Calculated properties

cubic NiW$_{3}$ [Pm$\bar{3}$m] was studied in MACE-MPA-0 (machine-learned potential), where its isotropic aggregate V$_{P}$ equals 4.716 km s⁻¹, its speed of sound (shear waves, polycrystal) equals 2.073 km s⁻¹ and its Θ$_{D}$ (elastic) equals 285.0 K.
orthorhombic GeO$_{3}$Sn [Amm2] was studied in PET-OMat-S (machine-learned potential) (remark: without LO-TO splitting), where its maximum zone-center phonon frequency (no LO-TO splitting) equals 662 cm^-1.
Within DFT-LDA, orthorhombic GeHfO$_{4}$ [Cmmm] is found to have an orientationally averaged effective hole mass (harmonic average) of 1.685 m_0.
Within GGA-PBEsol, monoclinic Ag$_{2}$BiO$_{3}$ [Pc] (remark: doubtful: it relaxed to a cell whose proportions differ from the given one's by over 8%) is found to have a volume of 15.0 Å³ per atom. When it is measured, the volume is 14.99 Å³/atom (diffraction).
Within Stillinger-Weber (force field), hexagonal HgS [P6$_{3}$mc] (under 12 GPa pressure) is found to have a volume of 21.8 Å³ per atom. In the lab, HgS (F-43m) at ambient pressure shows a volume of 25.05 Å³/atom (diffraction).
Within GGA-PBE, tetragonal HfO$_{2}$ [P4$_{2}$/nmc] is found to have a lattice parameter along the a axis of 3.604 Å, a cell length c of 5.264 Å, a crystallographic density D$_{x}$ of 10.22 g/cc, an average nearest-neighbour interatomic distance of 2.069 Å, a min. Hf–1NN distance of 2.069 Å and a maximum first-shell bond length around hafnium of 2.069 Å. In the lab, HfO2 (tetragonal, P42/nmc) shows a density of 10 g/cm³ (high-temperature form).
Within HSE06@PBE, chalcopyrite MgSiN2 [I-42d] (-2.25% uniaxial strain along [110]) is found to have a calculated min. direct gap of 5.026 eV. In the lab, MgSiN2 (Pna21) shows a smallest direct gap of 6.35 eV (film, optical transmittance).
orthorhombic AsBa$_{8}$PPb$_{2}$ [Amm2] was studied in MACE-MPA-0 (machine-learned potential), where its volume equals 42.2 Å³ per atom.
Within HSE06+D4, rhombohedral CaO$_{4}$Zn$_{3}$ [R3m] (uniaxial strain ε = -2.4% along [11$\bar{2}$0]) is found to have a calculated min. direct gap of 2.687 eV.
Within r²SCAN, trigonal Al$_{2}$AsIn$_{6}$P$_{7}$ [P3m1] is found to have a ΔE$_{f}$ of -0.43 eV atom⁻¹.
Within GGA-PBE, cubic LiMgSn [F$\bar{4}$3m] is found to have a lowest q = 0 optical phonon frequency ν$_{opt}$ (minus sign if imaginary) of 147.3 cm^-1.
tetragonal Al$_{2}$BiLaO$_{6}$ [P4/mmm] was studied in SevenNet-0 (machine-learned potential), where its lowest q = 0 optical phonon frequency ν$_{opt}$ (minus sign if imaginary) equals -137.8 cm^-1.
orthorhombic GeO$_{8}$SnZr$_{2}$ [Cmm2] was studied in MACE-MPA-0 (machine-learned potential), where its volume equals 12.2 Å³ per atom.
A nanosheet of In$_{2}$S$_{4}$Zn (+3% uniaxial strain along the shortest lattice vector) was studied in TPSS (remark: doubtful), where its work function Φ equals 6.44 eV.
Within GGA-PBEsol, orthorhombic O$_{4}$ScTa [Cmc2$_{1}$] (+3% (001) biaxial strain) is found to have a volume of 13.2 Å³ per atom.
MoTe2 [P21/m] was studied in r2SCAN+D3(BJ), where its min. Te–1NN distance equals 2.696 Å and its maximum first-shell bond length around tellurium equals 2.822 Å.